crystal; symmetry; system; theory; remark; result; measured
strontium nickelate (SrNiO3); #186; -; r²SCAN; -; computed min. direct gap 1.826 eV; -
SnHgNa2SSe3; #8; -; PET-OMAD-S (machine-learned potential); -; compression modulus 26 GPa; -
CrCsTe2; #160; (0001) biaxial strain, ε = +1%; DD-r2SCANH; -; magnetic moment 0.75 μB per atom; -
Zn2Ni4CoFeC2; #139; -; GGA-PBEsol; -; average volume per atom 10.2 Å³/atom; -
BaAlCuS3; Cmcm; -; r²SCAN; -; average volume per atom 20.1 Å³/atom; -
ScAuTe2; #122; -; HSEsol; -; computed min. direct gap 2.013 eV; -
Ir2PuSi2; #129; -; optB86b-vdW; not the ground state; "electronic density of states near the Fermi level (within about 0.2 eV) 1.974 states/eV per atom; spin polarization P close to the Fermi level 75.96 %; highest spin magnetic moment among all atomic sites 4.886 μB"; -
RbPrS2; R-3m; +1.5% biaxial strain in the (0001) plane; PET-OMat-S (machine-learned potential); -; average volume per atom 30.9 Å³/atom; unstrained RbPrS2 (R-3m): volume = 29.44 Å³/atom (293 K, diffraction)
Cu8Pd; #139; uniaxial strain ε = +2.4% along [001]; MEAM (force field); -; "total energy per atom referenced to zero strain 1.642 meV atom⁻¹; uniaxial stress (tension positive) 1.904 GPa"; -
rhombohedral boron nitride; -; [1-100]–[11-20] shear strain: +1.5%; GFN1-xTB (tight binding); doubtful; directional harmonic mean hole mass ⟨1/mh*⟩⁻¹ 1.290 m_0; -
Ag2YAl; #225; -; DFT-LDA; -; enthalpy of formation -0.42 eV per atom; -
SeF6; Im-3m; at 6 GPa; HSE06+D3; -; "unit-cell edge length a 5.617 Å; mass density 3.617 g cm⁻³; mean nearest-neighbour (NN) spacing 1.684 Å; mean Se-site bond distance (CN = 6) 1.684 Å"; -
Co2YAs2; #139; -; DFT-LDA; -; "electronic density of states near the Fermi level (within about 0.2 eV) 0.565 states/eV per atom; spin polarization P close to the Fermi level -16.66 %; VRH shear modulus G 74.79 GPa; Young's modulus E in the Hill approximation 191.8 GPa; elastic tensor component C11 254.6 GPa; elastic tensor component C12 80.77 GPa"; -
NiPtFe4; #65; (001) biaxial strain, ε = +1.6%; PBEsol+SOC; -; magnetic moment 1.83 μB per atom; -
MgGeZnSe3; #156; at a pressure of 1 GPa; HSE; -; relative change in volume ΔV/V0 -1.391 %; -
ZrTa6C7; C2/m; +3% biaxial strain in the (001) plane, other dimensions held; PET-MAD-S 1.6 (machine-learned potential); -; "total energy per atom referenced to zero strain 36.18 meV atom⁻¹; avg. in-plane stress (+ = tension) 16.08 GPa"; -